formula; symmetry; case; method; remark; result; measured
Ge3 Sn1; R3m, No. 160; -3% uniaxial strain along [11-20]; SevenNet-l3i5 (machine-learned potential); -; "strain energy E_s 4.247 meV atom⁻¹; uniaxial stress (tension positive) -1.743 GPa"; -
Cr2 P4 Ta1 W1; Amm2, No. 38; -; DFT (PBEsol); -; density of states N(E) averaged over approximately E_F ± 0.2 eV 0.444 states/eV per atom; -
Al3 In1 O6; R3, No. 146; -; DFT (PBEsol); -; "volumetric mass density 5.111 g cm⁻³; mean nearest-neighbour (NN) spacing 1.898 Å; a-axis length 4.965 Å; cell parameter along the c axis 13.32 Å; ⟨d_NN⟩ (Al site, 6-fold coordination) 1.936 Å"; -
Al2 Bi2 Li3; C2/m, No. 12; -; DFT (PBE); -; atomic volume 23.8 A^3/atom; -
Ca3AsBi; Pm-3m; -; PET-OMat-S (machine-learned potential); without LO-TO splitting; highest phonon wavenumber at q = 0 (without LO–TO splitting) 294 cm-1; -
copper antimony disulfide; C2/c, No. 15; -; hybrid DFT (HSE06); -; theoretical direct band gap 1.882 eV; CuSbS2 (phase not stated): smallest direct gap = 1.69 eV (4 K, optical absorption)
Sr2NbRuO6; P4/mbm; -; DFT (r2SCAN); -; "density of states N(E) averaged over approximately E_F ± 0.4 eV 0.207 states/eV per atom; spin polarization near E_F -73.35 %; maximum local spin moment 0.920 μ_B"; -
Ge2 Pt6 Si1; P-62m, No. 189; +2% uniaxial strain along [1-100]; DFT (LDA); -; mean transverse strain ε_trans -0.865 %; -
cadmium telluride; -; -; rSCAN; -; atomic volume 35.4 A^3/atom; volume = 34.01 Å³/atom (diffraction)
Ca2 O6 Ti1 Zr1; P4/mmm, No. 123; -; PBE+D2; -; theoretical direct band gap 2.502 eV; -
B4 Cd1 Ge1; Pmmm, No. 47; -; r2SCAN+rVV10; -; density of states N(E) averaged over approximately E_F ± 0.2 eV 0.212 states/eV per atom; -
Al1 Bi1 N3 Sc1; P3m1, No. 156; -; PET-MAD-S 1.6 (machine-learned potential); -; lowest optical-branch frequency at the BZ center (negative for an imaginary mode) 61.47 cm-1; -
Li5 Na1 P2; P3m1, No. 156; +2% biaxial strain in the (0001) plane; DFT (PBEsol); -; ε(0) 13.0; -
Al6 Ni2 Ta1 Ti3; P2/m, No. 10; -; DFT (PBEsol); -; density of states N(E) averaged over approximately E_F ± 0.4 eV 0.598 states/eV per atom; -
V6O7F5; Amm2; Amm2 order with 60% unlike pairs; PET-OMat-S (machine-learned potential); -; atomic volume 11.5 A^3/atom; -
Ir1 O4 Ta1; P21/c, No. 14; -; DFT (PBE); doubtful: the gap is so narrow that the bands may be inverted; directional harmonic mean hole mass ⟨1/m_h*⟩⁻¹ 1.057 m_0; -
Al1 Cu2 In1 O4; C2/m, No. 12; -0.5% biaxial strain in the (001) plane; DFT (r2SCAN); -; "strain energy E_s 0.569 meV atom⁻¹; average in-plane normal stress (+ tensile, − compressive) -1.553 GPa"; -
Mo1 O1 S1; F-43m, No. 216; +5.4% shear strain between [001] and [110]; PET-OMat-S (machine-learned potential); without LO-TO splitting; highest phonon wavenumber at q = 0 (without LO–TO splitting) 395 cm-1; -
Mg1 O8 Tc4; R-3m, No. 166; -; SevenNet-l3i5 (machine-learned potential); -; "G_VRH 12.94 GPa; modulus of elasticity (Hill average) 36.95 GPa; elastic stiffness constant C11 121.4 GPa; elastic stiffness constant C12 79.07 GPa; elastic stiffness constant C13 66.12 GPa; elastic stiffness constant C33 104.0 GPa"; -
orthorhombic tridymite (silica); C2221, No. 20; +3% uniaxial strain along [010], other dimensions held; DFT (PBEsol); -; theoretical band-gap energy 5.53 eV; unstrained SiO2 (quartz, P3121): band gap = 9.0 eV (approximate)
ScFe6Ge6; P6/mmm; -; DFT (PBE); -; net magnetic moment μ 0.00 Bohr magnetons per atom; -
HfTiSe4; P-4m2; at 6 GPa; PET-OMAD-S (machine-learned potential); -; atomic volume 20.5 A^3/atom; -
inverse spinel Co2SnO4; Imma, No. 74; -; PBE+U; -; maximum local spin moment 2.690 μ_B; Co2SnO4 (alloy, Fd-3m): ordered moment = 1.97 μB (for Co, 1.6 K, neutron powder diffraction)
Mo1 Nb1 S4; -; 2D sheet; DFT (LDA); -; vacuum work function 6.17 eV; -
Al2 As3 B1 Ga1 N1; Amm2, No. 38; -; SevenNet-0 (machine-learned potential); -; lowest optical-branch frequency at the BZ center (negative for an imaginary mode) 84.23 cm-1; -
C1 N3 Ti4; C2/m, No. 12; +1.2% biaxial strain in the (001) plane; GFN1-xTB (tight binding); -; atomic volume 9.5 A^3/atom; -
In3AlSb3As; Pmmm; -0.8% uniaxial strain along [100]; DFT (PBE); -; "density of states N(E) averaged over approximately E_F ± 0.2 eV 0.492 states/eV per atom; strain energy E_s 0.306 meV atom⁻¹; uniaxial stress (tension positive) -0.440 GPa"; -
Ga5 Y1; P6/mmm, No. 191; -; RPBE; doubtful: it includes the strain energy of another functional's geometry; ΔH_f -0.16 eV atom⁻¹; -
vanadium(II) bromide; P-3m1, No. 164; -; DFT (LDA); "not the ground state; doubtful"; directional harmonic mean hole mass ⟨1/m_h*⟩⁻¹ 2.102 m_0; -
Fe1 K1 Li1 O2; Cccm, No. 66; -; PBE+U; -; "a-axis length 8.955 Å; b-axis lattice constant 9.000 Å; cell parameter along the c axis 6.866 Å"; -
Nb1 O8 Ta1 V2; Pm, No. 6; +1.5% biaxial strain in the (001) plane, other dimensions held; DFT (PBE); -; net magnetic moment μ 0.33 Bohr magnetons per atom; -
P4 Tl1 Y3 Zn1; P-43m, No. 215; +0.8% biaxial strain in the (001) plane; DFT (PBE); -; ε(0) 12.3; -